Calculated properties

Zn$_2$PdTi in F$\bar{4}$3m; PET-MAD-S 1.6 (machine-learned potential); atomic volume: 14 Å³/atom
BaCaGa in P4/nmm, (101) surface, 17.2 Å film; rVV10; workfunction: 2.6 eV
RhPt3Cu12 in P4/mmm, Ni substituting for Cu (site 3 of 5), 4.17% Ni; DFT (r2SCAN); cell length a: 3.669 Å; c lattice constant: 14.71 Å; average bond length at the dopant site (12 nearest neighbors): 2.589 Å; ΔV$_{atom}$/V$_{atom}$: -0.181 %
Al$_8$Cu$_4$Zr in Immm, neutral Al-site vacancy (12-fold site), 26-atom cell; HISS; N(E) within ~0.4 eV of E$_F$: 0.215 states/eV per atom
WNbSi$_2$C$_4$ in P3m1, N-on-C substitution (next to 1 Si and 3 W), 1 in 16; hybrid DFT (HSE06); substitutional energy: -1.7 eV
Heusler InPd$_2$Tm; DFT (PBEsol); N(E) within ~0.4 eV of E$_F$: 2.082 states/eV per atom; spin polarization near the Fermi level: -75.69 %; max. atomic spin moment m$_s$: 1.456 μB
LuVO4 in P2/c, (001) surface, 7.6 Å film; HISS; calculated E$_{gap}$: 4.7 eV [experimental value: bulk LuVO4 (I41/amd): band gap 3.79 eV (normal-incidence reflectance maximum)]
HfIn$_2$Se$_3$ in P2$_1$/m; rVV10; cell length a: 8.193 Å; lattice constant b: 3.915 Å; c lattice constant: 10.70 Å
In3PAs2 in Imm2, (100) surface, 4.3 Å film; DFT (r2SCAN); valence band maximum below the vacuum level: 5.4 eV
MgBaS$_2$O$_8$ in R$\bar{3}$; DFT (PBEsol); E$_{form}$: -2.2 eV per atom
VTiHf$_2$O$_8$ in Pmmm, neutral Hf-site vacancy (site 2 of 2), 36-atom cell; DFT (r2SCAN); average outward displacement of the defect's nearest neighbors: 0.237 Å; max. displacement of host atoms: 0.280 Å
L10 CuAu; vdW-DF2; N(E) within ~0.4 eV of E$_F$: 0.289 states/eV per atom
Cd$_2$Th(10$\bar{1}$1) in P6/mmm, 15.9 Å film; hybrid DFT (HSE06); workfunction: 3.7 eV
RbNbCl6 in R-3; PET-OMAD-S (machine-learned potential); lowest q = 0 optical phonon frequency ν$_{opt}$ (minus sign if imaginary): 34.90 cm^-1
Ba$_2$O(100) in P4/nmm, 10.1 Å film; DFT (PBEsol); workfunction: 2.1 eV
GaAlZr$_6$P in P$\bar{6}$; HISS; N(E) within ~0.4 eV of E$_F$: 0.516 states/eV per atom; mixing energy relative to Zr$_6$Al$_2$P and Zr$_6$Ga$_2$P in the P$\bar{6}$2m structure: 1.780 meV/atom
NbYN$_2$ in Pnma, neutral N-site vacancy (next to 3 Nb and 3 Y), 32-atom cell; DFT (r2SCAN); average outward displacement of the defect's nearest neighbors: 0.050 Å; max. displacement of host atoms: 0.101 Å
CaPdSi in P21/c, In substituting for Pd, 1 in 8; PET-OMat-S (machine-learned potential); substitutional energy: 1.8 eV
PtRh$_4$ in I4/m; hybrid DFT (HSE06); calculated E$_{gap}$: 0.0 eV
GaAsS3Se in P1, neutral As vacancy defect (VAs), simulation box of 36 atoms; WC; calculated width of the largest electronic gap close to E$_F$: 0.735 eV; calculated energy of the lowest unoccupied state relative to the highest occupied state: 0.169 eV
In$_7$Mg$_2$(0001) in P$\bar{3}$1m, 14.6 Å film; hybrid DFT (HSE06); calculated E$_{gap}$: 0.0 eV
SnIn$_3$Cu$_4$ in Pmm2, neutral Cu-site vacancy (next to 2 Cu, 3 In and 4 Sn), 32-atom cell, from the pure elements; r2SCAN+SOC (remark: doubtful: it includes the strain energy of another functional's geometry); defect formation energy: 0.4 eV
PtCo$_5$Mn$_6$ in Immm; DFT (PBEsol) (remark: without LO-TO splitting); highest Γ-point phonon frequency: 308 cm^-1
Zr$_8$C$_3$N$_2$ in C2/m, P-on-C substitution (site 2 of 2), 1 in 6; DFT (LDA); N(E) within ~0.4 eV of E$_F$: 0.457 states/eV per atom